Crystal & Space group & Case & observed & Functional & Remark & Result \\
\hline
GeIn3SbSe7 & P3m1 & on the lattice of GeBi3SbSe7 & - & rev-vdW-DF2 & - & mean distance to the nearest neighbour 2.793 Å; mean distance from the In site to its 6 nearest neighbours 2.867 Å \\
Hf2ZrGeO8 & P-42m & - & - & SevenNet-0 (machine-learned potential) & - & volume 11.0 Å³/atom \\
BaTiO3 & Amm2 & +1.5% uniaxial strain along [100] & BaTiO3 (Amm2): a = 3.99, b = 5.669, c = 5.682 Å (diffraction, on the paper's own axes); unstrained BaTiO3 (P4mm): density = 6.02 g/cm³ (300 K) & PBE & - & lattice constant a 4.039 Å; lattice constant b 5.739 Å; lattice constant c 5.776 Å; density 5.784 g/cm³; mean distance to the nearest neighbour 2.077 Å; shortest distance from Ti to its first shell of neighbours 1.858 Å \\
TaWMo2N4 & P3m1 & - & - & PBEsol & - & volume 10.1 Å³/atom \\
TiAl & P4/nmm & -1.5% uniaxial strain along [100] & - & vdW-DF-cx & - & volume 16.2 Å³/atom \\
rock salt TlI & - & - & TlI (Pm-3m): volume = 36.99 Å³/atom (diffraction) & PBEsol & - & volume 40.7 Å³/atom \\
LaScAl2O6 & Imm2 & +4.5% biaxial strain in the (010) plane & - & PBEsol & - & lattice constant a 5.529 Å; lattice constant b 7.170 Å; lattice constant c 5.451 Å; density 5.130 g/cm³; mean distance to the nearest neighbour 1.979 Å; shortest distance from Sc to its first shell of neighbours 2.150 Å \\
PbAlSiH & P3m1 & on the lattice of BaAlSiH & - & LDA & - & density of states at the Fermi level 0.178 states/eV per atom; mean Fermi velocity 5.094 10⁵ m/s \\
TaCr3VN5 & Cm & +1.2% uniaxial strain along [010] & - & PBEsol & - & longest distance from Ta to its first shell of neighbours 2.136 Å; mean transverse strain -0.233 % \\
InGaAlN3 & Cc & +1.6% uniaxial strain along [010], other dimensions held & - & PET-OMAD-S (machine-learned potential) & - & energy relative to the unstrained cell 2.807 meV/atom; uniaxial stress, positive in tension 4.539 GPa \\
MnFeP2Te6 & - & nanosheet & - & HSE06 & - & net magnetic moment 0.50 μB/atom \\
YFe4Al8 & I4/mmm & - & - & RPBE & doubtful: it includes the strain energy of another functional's geometry & formation energy -0.41 eV/atom \\